DFT results

orthorhombic BaO4IBr in Aea2 | DFT-HSE06 (remark: doubtful: it includes the strain energy of another functional's geometry) | formation energy referenced to the Ccce phases of BaO4Br2 and BaO4I2 -0.395 meV per atom
rhombohedral PtNi2Si4 in R-3m | DFT-r2SCAN (remark: without LO-TO splitting) | maximum zone-center phonon frequency (no LO-TO splitting) 386 cm-1
MoWO6 in P-1 | DFT-r2SCAN | direction-averaged hole mass m_h (harmonic mean) 3.348 m_0 | G_H 41.80 GPa | Hill-averaged Young's modulus 94.55 GPa | ω_max(Γ) of the simulation cell 1047 cm-1 | formation energy referenced to the P21/c phases of WO3 and MoO3 5.905 meV per atom | Poisson's ratio (Voigt–Reuss–Hill average) 0.131
trigonal CsTiO6Cl in P312 | DFT-r2SCAN | atomic volume 15.4 Å³/atom
monoclinic Rb2HfCl2I4 in C2/m, uniaxially strained by +1% along [100] | vdW-DF-cx | atomic volume 37.3 Å³/atom
orthorhombic potassium nitrite (KNO2) in Imm2 | DFT-HSE06 | atomic volume 19.1 Å³/atom [measured: KNO2 (Cm): volume = 18.41 Å³/atom (diffraction)]
CdZnSi2As4 in I-4, -1% biaxial strain in the (100) plane | DFT-r2SCAN | strain energy 1.626 meV per atom | average in-plane stress (σ_xx + σ_yy)/2 (tensile > 0) -1.162 GPa
rhombohedral Al2BiSe in R-3m | rev-vdW-DF2 | lowest zone-center optical phonon frequency (negative if imaginary) 55.90 cm-1
wurtzite MgSe in P63mc, -1.5% biaxial strain in the (10-10) plane | PET-OMat-S (machine-learned potential) | strain energy 2.376 meV per atom | average in-plane stress (σ_xx + σ_yy)/2 (tensile > 0) -0.945 GPa
tetragonal Pb4CdTe5 in I4/mmm | GFN1-xTB (tight binding) | lowest zone-center optical phonon frequency (negative if imaginary) 20.09 cm-1
tetragonal Nb3IrRu2 in P4/mmm | vdW-DF2 | enthalpy of formation -0.32 eV/atom
Nb2TaIr in P42/mmc | DFT-r2SCAN | atomic volume 17.0 Å³/atom